Benchmark for LiMgAuSn (F-43m)

Volume: lab: 16.89 Å³/atom (diffraction) | calculated: PET-OMat-S (machine-learned potential) 18.59 Å³/atom; PW91 18.93 Å³/atom; optB88-vdW 18.95 Å³/atom; DFT-LDA 17.5 Å³/atom; DFT (PBE) 18.86 Å³/atom; r2SCAN+rVV10 17.95 Å³/atom; MACE-MPA-0 (machine-learned potential) 18.7 Å³/atom; r2SCAN meta-GGA 18.23 Å³/atom; PET-MAD-S 1.6 (machine-learned potential) 18.06 Å³/atom; WC 18.23 Å³/atom; revPBE 19.24 Å³/atom; DFT (PBEsol) 17.96 Å³/atom; vdW-DF-cx 18.61 Å³/atom; SCAN 17.52 Å³/atom
Lattice constant a: lab: 6.465 Å (diffraction) | calculated: DFT (PBEsol) 6.6 Å; r2SCAN meta-GGA 6.626 Å